Calculated properties

HSE12s predicts that hexagonal CoGeSc(10-10) (P-62m, no. 189) (film 16.5 angstroms in thickness) has a computed band gap of 0.00 eV.
HSE predicts that monoclinic Mo₂Sb₃ (C2/m, no. 12) has a computed band gap of 0.00 eV.
HSE predicts that monoclinic Au₂Ga₄Sr₃(110) (C2/m, no. 12) (film 8.3 angstroms in thickness) has a computed band gap of 0.00 eV.
GGA-PBEsol gives tetragonal AgCuMg₄(100) (I422, no. 97) (film 16.2 angstroms in thickness) a computed band gap of 0.00 eV.
HSE12 gives the (10-10) surface of Ta2Ni3Ge (P63/mmc) (4.2 Å film) a computed band gap of 0.00 eV.
HSE12 predicts that the (001) surface of BaSn2O3 (Imma) (10.3 Å film) has a computed band gap of 1.95 eV.
HSEsol predicts that hexagonal Al₃Hf₃Pd₂Rh(10-10) (P-62m, no. 189) (film 12.4 angstroms in thickness) has a computed band gap of 0.00 eV.
r²SCAN predicts that rhombohedral LaRbSe₂(11-20) (R-3m, no. 166) (film 17.6 angstroms in thickness) has a computed band gap of 2.34 eV.
GGA-PBEsol predicts that rhombohedral CGaHf₂(11-20) (R-3m, no. 166) (film 9.8 angstroms in thickness) has a computed band gap of 0.00 eV.
LDA predicts that Au7Ag5 (C2/m) has a computed band gap of 0.00 eV.
r2SCAN+rVV10 gives trigonal SSe₅Zr₃ (P31m, no. 157) a computed band gap of 0.75 eV.
HISS predicts that tetragonal La₃Zn₂(101) (I4/mmm, no. 139) (film 7.3 angstroms in thickness) has a computed band gap of 0.00 eV.
HSE predicts that a (10-11)-oriented film of In₂Ti₃ (thickness ≈ 8 Å, indexed as {411} in the underlying cubic cell, Tl substituted for the outermost In) has a computed band gap of 0.00 eV.
HSE predicts that monoclinic BaSe₂Te (C2/c, no. 15) has a computed band gap of 0.92 eV.
evGW0@r2SCAN predicts that monoclinic CoIS (C2/m, no. 12) has a computed band gap of 1.33 eV.
HSE predicts that orthorhombic NaP(001) (P2₁2₁2₁, no. 19) (film 15.1 angstroms in thickness) has a computed band gap of 1.63 eV.
HSE predicts that trigonal Bi₂La₃Te(11-20) (P-3m1, no. 164) (film 6.9 angstroms in thickness) has a computed band gap of 0.00 eV.
HSE predicts that the (11-20) surface of Si3C (P-6m2) (6.8 Å film) has a computed band gap of 0.69 eV.
Measurements on ZrTe3 (P21/m) find a band gap of 0 eV (monoclinic, a metal, no gap). rMS-RPBEl gives ZrTe3 (P21/m) a computed band gap of 0.00 eV.
HSE gives tetragonal Fe₃Mn(100) (I4/mmm, no. 139) (film 3.4 angstroms in thickness) a computed band gap of 0.00 eV.
HISS predicts that hexagonal Ga₅RhZr₃ (P-62m, no. 189) has a computed band gap of 0.00 eV.
GGA-PBEsol gives tetragonal Co₅CuGa₄(110) (P4/mmm, no. 123) (film 6.0 angstroms in thickness) a computed band gap of 0.00 eV.
GGA-PBEsol predicts that monoclinic BeMg₂S₂Se (Cm, no. 8) has a computed band gap of 2.82 eV.
PBEsol+DMFT predicts that the (110) surface of Co4Ni (I4/m) (7.7 Å film) has a computed band gap of 0.00 eV.
r²SCAN gives tetragonal Ir₃V₂Zn(110) (P4/mmm, no. 123) (film 7.9 angstroms in thickness) a computed band gap of 0.00 eV.
HSE06+D3 predicts that monoclinic Al₅Ga₂InSe₄Te₄ (Pm, no. 6) has a computed band gap of 1.48 eV.
As measured, I3La (Cmcm) has a band gap of 3.3 eV. LDA gives orthorhombic I₃La (Cmcm, no. 63) a computed band gap of 1.75 eV.
HSE gives the (10-10) surface of Ba2IrNiZn6 (R-3m) (7.6 Å film) a computed band gap of 0.00 eV.
HSE predicts that zircon-type GdO₄V has a computed band gap of 4.46 eV.
r2SCAN+SOC gives the (110) surface of Ca5ZnIn4 (P4/mmm) (5.3 Å film) a computed band gap of 0.00 eV.
HISS gives hexagonal N₃RhSr₃ (P6₃/m, no. 176) (remark: doubtful) a computed band gap of 0.71 eV.
optB86b-vdW gives rhombohedral Al₄AsInP₄(11-20) (R3m, no. 160) (film 7.9 angstroms in thickness) a computed band gap of 1.39 eV.